First-principles data

Q: What does SCAN+rVV10 give for Y2AuMg in Fm-3m, cubic?
A: The atomic volume is 24 A^3/atom.

Task: estimate the SevenNet-l3i5 (machine-learned potential) result for LaIrInGa4 in P4/mmm, tetragonal.
Answer: atomic volume 21 A^3/atom

Q: What does DFT-r2SCAN give for Mg3Cd3S4Se2 in P3m1, trigonal (ε_biax = -3% in the (0001) plane)?
A: The atomic volume is 24 A^3/atom.

Q: What does r2SCAN+D3(BJ) give for Kr in P63/mmc, hexagonal?
A: The atomic volume is 46 A^3/atom.

Task: estimate the r2SCAN+D3(BJ) result for TaSnSe4 in P-3m1, trigonal.
Answer: atomic volume 24 A^3/atom

Task: estimate the BEEF-vdW result for Pt2PbSi2 in P63/mmc, hexagonal.
Answer: atomic volume 20 A^3/atom

Task: estimate the DFT-HSE06 result for Cu3Au-type Sc3In.
Answer: atomic volume 23 A^3/atom
Experimentally, Sc3In (P63/mmc) has a volume of 23.13 Å³/atom (diffraction).

Q: What does PET-OMat-S (machine-learned potential) give for TiIrCo4 in F-43m, cubic (under uniaxial strain of -1.2% in the [001] direction)?
A: The atomic volume is 12 A^3/atom.